Computed values

BiInSe3, nanosheet, +1.2% in-plane uniaxial strain perpendicular to the shortest lattice vector by HSE06@PBE -> calculated band gap Eg 1.15 eV
SnCdSeTe, sheet by DFT (PBEsol) -> calculated band gap Eg 0.70 eV
full-Heusler Co2VSi by DFT (PBE) -> magnetic moment 0.74 Bohr magnetons per atom
GaTaSi2 (space group R3m), at 8 GPa by DFT (PBE) -> volume 16.2 Å3/atom
CrVAs2 (space group P-3m1, no. 164) by DFT (PBEsol) -> volume 15.4 Å3/atom
TiV2Si6 (space group C222, no. 21) by DFT-LDA -> density of electronic states g(E) within roughly 0.2 eV on either side of the Fermi level 0.326 states/eV per atom
Ni5Te8 (space group C2/m, no. 12) by PET-OMat-S (machine-learned potential) (remark: without LO-TO splitting) -> highest optical phonon frequency at Γ 201 cm⁻¹
Ga8PAs6Sb (space group Pmm2, no. 25), (001) in-plane biaxial strain of +1% by DFT (PBEsol) -> calculated Eg^dir 0.227 eV
GdYNi2P8 (space group I4/mmm, no. 139) by PBE+U -> length of lattice vector a 10.43 Å, c lattice constant 8.191 Å
ordered AgSe0.5Te0.5 (space group R-3m, no. 166) by PBE+D3 -> volume 22.2 Å3/atom
PbZr3O4F6 (space group Fm-3m, no. 225), (001) in-plane biaxial strain of +0.75% by DFT (PBEsol) -> ρ_calc 6.707 g/cm3, mean nearest-neighbour distance 2.181 Å, minimum distance from Pb to its nearest neighbors 2.538 Å, distance from Pb to its farthest first-shell neighbor 2.538 Å, perpendicular strain ε⊥ along the (001) normal -0.772 %
LuEu2Ni2P3 (space group Cmcm, no. 63) by PBE+U -> length of lattice vector a 4.022 Å, b 11.23 Å, c lattice constant 13.55 Å
Ni3Sn4 (space group C2/m, no. 12), (100) in-plane biaxial strain of -2% by DFT (PBEsol) -> volume 17.1 Å3/atom [observed: unstrained Ni3Sn4 (C2/m): volume = 17.86 Å³/atom (diffraction)]
PbSnO3 (space group P4mm, no. 99) by rev-vdW-DF2 -> CBM effective mass 0.26 m₀
ordered In0.75Al0.25N (space group Pm, no. 6), under uniaxial strain of +1% in the [100] direction by DFT-LDA -> CBM effective mass 0.07 m₀
PdHfO3 (space group R-3, no. 148) by DFT (PBE) -> volume 12.9 Å3/atom
SrAl2Ga2 (space group P-3m1) by r2SCAN meta-GGA -> density of electronic states g(E) within roughly 0.2 eV on either side of the Fermi level 0.501 states/eV per atom
fcc Ni by r2SCAN meta-GGA -> volume 10.5 Å3/atom [observed: volume = 10.94 Å³/atom (293 K, diffraction)]
CsCl-type CoSi (space group Pm-3m, no. 221) by r2SCAN meta-GGA -> magnetic moment 0.47 Bohr magnetons per atom
ordered NbAs0.5P0.5 (space group Imm2, no. 44), (001) biaxial strain, ε∥ = +1%, ε⊥ = 0 by DFT (PBE) -> strain energy 4.259 meV atom⁻¹, average in-plane normal stress (+ tensile, − compressive) 4.227 GPa
ordered W0.375Mo0.625N (space group P-6m2, no. 187), (0001) in-plane biaxial strain of -2.25% by r2SCAN meta-GGA -> volume 9.8 Å3/atom
MnCoNi4Al4 (space group P4mm, no. 99), (001) in-plane biaxial strain of +3% by DFT (PBE) -> density of electronic states g(E) within roughly 0.2 eV on either side of the Fermi level 0.521 states/eV per atom, degree of spin polarisation around EF -3.68 %, largest single-site spin moment (m_max) 3.301 μ_B, strain energy 11.05 meV atom⁻¹, average in-plane normal stress (+ tensile, − compressive) 4.476 GPa
ordered Ge0.75Si0.25 (space group Cm, no. 8) by DFT-LDA (remark: doubtful: it includes the strain energy of another functional's geometry) -> formation energy from the elements 0.01 eV/atom
SrTiO3 (space group Pm-3m), on the lattice of SrZrO3 by DFT (PBE) -> calculated band gap Eg 1.54 eV [observed: unstrained SrTiO3 (Pm-3m): band gap = 3.2 eV (powder, photoelectrochemical photocurrent spectrum)]
SnCrTe3, sheet by HSE06 hybrid DFT -> ionization energy 5.13 eV
Sr2CrCoO6 (space group P4/mmm, no. 123) by DFT (PBEsol) -> formation energy from the elements -2.18 eV/atom
GaAlNP (space group P3m1, no. 156), under uniaxial strain of +2% in the [0001] direction by DFT (PBEsol) -> volume 15.2 Å3/atom
Ag2SnBr6 (space group Fm-3m) by PET-OMAD-S (machine-learned potential) -> volume 28.5 Å3/atom
ZnSiO3 (space group C2/m, no. 12), under uniaxial strain of -0.75% in the [010] direction by PW91 (remark: doubtful) -> orientationally averaged effective hole mass (harmonic average) 2.117 m₀
HfMoCl6 (space group P312), at 3 GPa by DFT (PBE) -> density of electronic states g(E) within roughly 0.2 eV on either side of the Fermi level 0.410 states/eV per atom, degree of spin polarisation around EF -100 %, largest single-site spin moment (m_max) 1.910 μ_B
ordered Hg0.5Cd0.5S (space group P3m1, no. 156) by DFT (PBE) -> stiffness matrix element C33 84.52 GPa, stiffness matrix element C44 13.96 GPa, VRH Poisson's ratio 0.358, polycrystalline longitudinal sound velocity 3.539 km/s, S-wave velocity of the polycrystalline material 1.663 km/s, Debye temperature from elastic constants 187.0 K
LaTaO4 (space group I-4m2, no. 119) by DFT (PBEsol) -> ρ_calc 6.632 g/cm3, mean nearest-neighbour distance 2.034 Å, length of lattice vector a 4.020 Å, c lattice constant 11.89 Å, mean La-site bond distance (CN = 4) 2.246 Å